## copper(II) sulphide (P42/mmc, no. 131), +0.5% uniaxial strain along [110]
LDA results
volume: 17 Å³ per atom
expt.: unstrained CuS (P63/mmc): volume 16.82 Å³/atom (55 K, diffraction)